We ran HSE06@PBE on dizinc stannate [Pbam] and found that its calculated minimum vertical band gap is 3.069 eV.
When wurtzite cadmium(II) telluride (input geometry: Cmc2_1, No. 36) is calculated with B3LYP, the calculated minimum vertical band gap is 1.655 eV. Experimentally, CdTe (P63mc) has a band gap of 1.47 eV (film, UV-Vis absorption).
When CsBiO2 [P4mm] is calculated with PBE, the calculated minimum vertical band gap is 1.869 eV.
When Sn<sub>2</sub>GeSiO<sub>8</sub> [P2/m] (biaxially strained by -3% in the (001) plane) is calculated with GW (G₀W₀@PBE), the calculated minimum vertical band gap is 3.879 eV.
When MgZnO<sub>2</sub> [Pmn2<sub>1</sub>] is calculated with HSE06@PBE, the calculated minimum vertical band gap is 3.415 eV. In the lab, MgZnO2 (alloy, P63mc) shows a band gap of 4.5 eV (film).
When Sn2Si3 [C2/m] (+3.6% shear strain between [001] and [010]) is calculated with mBJ, the calculated minimum vertical band gap is 0.790 eV.
When In<sub>3</sub>Al<sub>2</sub>P<sub>5</sub> [I-4m2] ((001) plane strained biaxially by +2%, remaining dimensions unchanged) is calculated with revPBE+D3, the calculated minimum vertical band gap is 1.216 eV. Experiment gives In3Al2P5 (alloy, P63mc) a band gap of 2.23 eV (nanostructure, 300 K, photoluminescence).
When Hf<sub>3</sub>SnS<sub>8</sub> [P-3m1] is calculated with PBE0@PBE, the calculated minimum vertical band gap is 3.254 eV.
When cubic barium titanium oxide is calculated with PBE, the calculated minimum vertical band gap is 1.932 eV. When it is measured, the band gap is 3.41 eV (thermal gap from high-temperature equilibrium conductivity (above 600 C), conductivity minimum vs PO2).
When an ultrathin sheet of ScSbSeSTe (isotropic in-plane strain of -1%) is calculated with PBE, the calculated minimum vertical band gap is 1.459 eV.
When an ultrathin sheet of In<sub>2</sub>GaTe<sub>3</sub> (in the In<sub>2</sub>GaSe<sub>3</sub> lattice) is calculated with HSE06@PBE, the calculated minimum vertical band gap is 1.928 eV.
When Sn<sub>2</sub>AsF [Pmn2<sub>1</sub>] is calculated with LDA, the calculated minimum vertical band gap is 0.748 eV.
We ran LDA on rock-salt indium mononitride (remark: doubtful: the gap is so narrow that the bands may be crossed or inverted) and found that its calculated minimum vertical band gap is 0.998 eV. As measured, InN (P63mc) has a band gap of 0.7 eV (300 K, direct).
When SnSi7 [Pmm2] (on the lattice of GeSi7) is calculated with HSE06 (remark: doubtful: the step to a band edge, which was taken from another method's bands, may not hold here), the calculated minimum vertical band gap is 0.775 eV.
We ran HSE06@PBE on Cd3S2Se [P31m] and found that its calculated minimum vertical band gap is 1.798 eV.
When Zr<sub>7</sub>As<sub>4</sub>O<sub>8</sub> [P-1] is calculated with PBE, the calculated minimum vertical band gap is 0.331 eV.